First-principles data

Hg2GaTe3Br (space group P2_1) / r²SCAN+rVV10 / rigidity modulus: 11 GPa / Young modulus: 29 GPa
TaCoCuAl (space group F-43m) / HSE06 / calculated band-gap energy: 0.00 eV
AgSb3 (space group R-3m) / r²SCAN+rVV10 / magnetization M: 0.00 μ_B/atom
HfTi2TaN4 (space group P-3m1) / r²SCAN / B0: 302 GPa
ZrNBr (space group R-3m) / HSE06 / calculated band-gap energy: 2.43 eV
K5InS4 (space group Pbca), temperature: 300 / Boltzmann equation in r²SCAN+rVV10 / mean fractional phonon linewidth ⟨Γ/ω⟩ at T = 300 K from vdW-corrected r²SCAN: 5.2 % / wave-like tunneling fraction of the lattice thermal conductivity at 300 K from r2SCAN with van der Waals corrections: 54 %
Sr3LaBi3 (space group C2) / derived from AMSET without the carriers' screening of phonons (r²SCAN's bands fitted to HSE06's, with spin-orbit coupling), and from the phonons' Boltzmann equation (r²SCAN+rVV10) / dimensionless figure of merit at 600 K, optimised over electron concentration, with the phonon thermal conductivity scaled from 300 K: 0.54
LiCrO2 (space group Pnma) / r²SCAN+rVV10 / rigidity modulus: 112 GPa / Young modulus: 276 GPa
YSiTe3 (space group R-3) / r²SCAN+rVV10 / ΔHf: -0.91 eV per atom
Zr8Tc(10-1) slab (space group C2/m) / r²SCAN / γ_surf: 1.71 J/m^2
ZnCo2Se4 (space group P3m1) / HSE06 / calculated band-gap energy: 0.00 eV
Fe4GeSe6 (space group P-4m2) / r²SCAN / ΔHf: -0.36 eV per atom
ScSiSe3 (space group R-3) / r²SCAN / ρ_calc: 4.04 g/cm³ / decomposition energy (negative if stable): 4 meV/atom / cohesive energy: 4.47 eV per atom
Sr2CaTi3Pd6Sb6 (space group Fdd2), temperature: 300 / Boltzmann equation in r²SCAN / average κL (r2SCAN, 300 K): 1.53 W/m-K / r2SCAN BTE phonon thermal conductivity κph in the direction of poorest heat conduction at 300 K: 1.41 W/m-K / ratio of maximum to minimum directional lattice thermal conductivity at 300 K from the Boltzmann transport equation with the r2SCAN functional: 1.16 / r2SCAN Boltzmann-equation mean phonon linewidth relative to frequency at 300 K: 1.40 %
chalcopyrite MgSiP2 / HSE06 / calculated Eg (direct): 1.96 eV [experiment: band gap = 2.2 eV]
TiO (space group P-62m), temperature: 300 / Boltzmann equation in PET-OMat, on a structure that the potential relaxed and DFT didn't / average phonon linewidth-to-frequency ratio at 300 K from the Boltzmann transport equation with a machine-learned interatomic potential: 0.36 % / wave-like tunneling fraction of κL at 300 K from the Boltzmann transport equation with a machine learning potential: 0.48 % / four-phonon scattering fraction for heat-carrying phonons at 300 K (BTE, MLIP): 3.4 % / phonon mean free path at 50% cumulative lattice thermal conductivity at 300 K (BTE, machine-learning potential): 82.5 nm